Simulation summary

GGA-PBEsol predicts that wurtzite ZnS (P6$_{3}$mc) ((0001) plane strained biaxially by +3%) has a mean atomic volume of 20.0 Å³ per atom. In experiments on unstrained ZnS (P63mc), the volume is 19.81 Å³/atom (diffraction). GGA-PBEsol predicts that perovskite CdCsF3 (+2% (001) biaxial strain) has a mean atomic volume of 18.3 Å³ per atom. GGA-PBEsol predicts that Ba2N (R-3m) (at 2 GPa) has a mean atomic volume of 30.3 Å³ per atom. When Ba2N (R-3m) at ambient pressure is measured, the volume is 35.03 Å³/atom (293 K, diffraction). r²SCAN gives CaF2-type PtAl$_{2}$ ((110) plane strained biaxially by +1.6%) a mean atomic volume of 17.4 Å³ per atom. In the lab, unstrained PtAl2 (Fm-3m) shows a volume of 17.20 Å³/atom (diffraction).